Within CAM-B3LYP, KBaAs in F-43m (on the lattice of KBaSb) is found to have a bulk modulus B of 12 GPa. Within DFT-r2SCAN, VP in I41md is found to have a second-order elastic constant C44 of 125.3 GPa, a Poisson's ratio (Voigt–Reuss–Hill average) of 0.236, a speed of sound (longitudinal, polycrystalline) of 8.181 km s⁻¹, a polycrystalline transverse sound velocity of 4.807 km s⁻¹ and a Debye temperature from elastic constants of 671.6 K. InCuIrTa in F-43m was studied in vdW-DF-C09, where its bulk modulus B equals 221 GPa. Within PBEsol+DMFT, CdCrO6I in P312 is found to have a computed Eg of 2.06 eV. Within DFT-r2SCAN, Bi2Rb3Cs3 in P3m1 (-0.8% biaxial strain in the (0001) plane) is found to have a volume of 54.5 A^3/atom. Within SCAN, MnKSb in P4/nmm is found to have a conduction-band effective mass of 0.26 m₀. Pd3Pt3Zr2 in Pmmm was studied in LAK, where its electronic density of states near the Fermi level (within about 0.2 eV) equals 0.217 states/eV per atom. MnBGe in P21/m (on the lattice of MnBSi) was studied in DFT (LDA), where its electronic density of states near the Fermi level (within about 0.2 eV) equals 0.205 states/eV per atom. Within DFT-PBEsol, ZrCo2Al in Pm-3m is found to have a volume of 13.5 A^3/atom. SnNiAg2 in P3m1 was studied in PET-OMat-S (machine-learned potential) (remark: without LO-TO splitting), where its highest phonon wavenumber at q = 0 (without LO–TO splitting) equals 222 cm⁻¹. CuSc3SiSe7 in P63 was studied in PET-MAD-S 1.6+D3(BJ) (machine-learned potential), where its volume equals 20.7 A^3/atom. Within OFR2, Sn4MoS8Se2 in P3m1 is found to have a computed Eg of 0.00 eV. Mo3W in Fm-3m (at 5 GPa) was studied in vdW-DF2, where its volume equals 16.5 A^3/atom. RhPdSr6Ba4 in Pmmm was studied in MACE-MPA-0 (machine-learned potential), where its volume equals 49.3 A^3/atom. Nb2SSeTe2 in P3m1 (P3m1 order with 10% unlike pairs) was studied in optB88-vdW (remark: doubtful: it includes the strain energy of another functional's geometry), where its E_form equals -0.75 eV atom⁻¹. Within DFT-PBEsol, Al3BN3Sb in Amm2 is found to have a volume of 13.1 A^3/atom. ZnHF in Pmn21 was studied in DFT-r2SCAN, where its density equals 4.758 g/cm³, its average nearest-neighbor distance equals 1.887 Å, its lattice parameter a equals 2.922 Å, its lattice parameter b equals 4.473 Å, its c equals 4.559 Å and its mean bond length between the Zn site and its 6 nearest neighbours equals 1.941 Å. Within DFT (LDA), InAuS2 in P42/m (remark: doubtful: it relaxed to a cell whose proportions differ from the given one's by over 8%; without LO-TO splitting) is found to have a highest phonon wavenumber at q = 0 (without LO–TO splitting) of 354 cm⁻¹. Within r2SCAN+SOC, SmSF in P4/nmm is found to have a computed Eg of 0.00 eV. In the lab, SmSF (P4/nmm) shows a band gap of 2.53 eV (optical absorption edge). Within DFT-r2SCAN, Ni2CaSb2 in P4/nmm is found to have an E_form of -0.55 eV atom⁻¹. LaNiO2 in P4/mmm (+1.6% uniaxial strain along [001]) was studied in DFT-r2SCAN, where its net magnetic moment μ equals 0.23 μ_B/atom. SiO2 in P6322 was studied in DFT-r2SCAN, where its computed smallest direct gap equals 6.207 eV. Experiment gives SiO2 (P42/mnm) an optical gap of 8.75 eV (single crystal, 290 K, optical absorption threshold). Within MGGAC, MgMnCl4 in P2/m (remark: doubtful) is found to have a conduction-band effective mass of 2.06 m₀. Within PBEsol+SOC, Co6CuAu in P2/m is found to have an electronic density of states near the Fermi level (within about 0.2 eV) of 1.077 states/eV per atom, a largest on-site spin moment of 1.685 Bohr magnetons and a largest absolute orbital contribution to an atom's magnetic moment of 0.087 Bohr magnetons. Within r2SCAN+D3(BJ), C9H9ClN2O2 in P-1 (+1.6% biaxial strain in the (001) plane) is found to have a conduction-band effective mass of 2.66 m₀. CrFe2Ru in P4mm was studied in DFT (LDA) (remark: not the ground state; doubtful: it includes the strain energy of another functional's geometry), where its E_form equals 0.13 eV atom⁻¹. Within PET-OMat-S+D3(BJ) (machine-learned potential), Sc2BiSbTe6 in Cm is found to have an E_form of -0.69 eV atom⁻¹. PbFeBa2O6 in Fm-3m was studied in LDA+U+SOC (remark: not the ground state), where its computed Eg equals 0.00 eV. SeS in P1 (+3% biaxial strain in the (001) plane, other dimensions held) was studied in rMGGAC, where its conduction-band effective mass equals 1.06 m₀. Sn4Te5S in C2/m was studied in PET-MAD-S 1.6 (machine-learned potential) (remark: doubtful: it relaxed to a cell whose proportions differ from the given one's by over 8%), where its E_form equals -0.20 eV atom⁻¹. Within DFT-PBEsol, Ni2Pt3Fe2 in C2/m is found to have an electronic density of states near the Fermi level (within about 0.2 eV) of 0.991 states/eV per atom, a spin polarization near the Fermi level of -44.08 % and a largest on-site spin moment of 2.879 Bohr magnetons. Within DFT-PBEsol, CaSeO4 in I41/a (on the lattice of CaMoO4) is found to have a conduction-band effective mass of 0.53 m₀.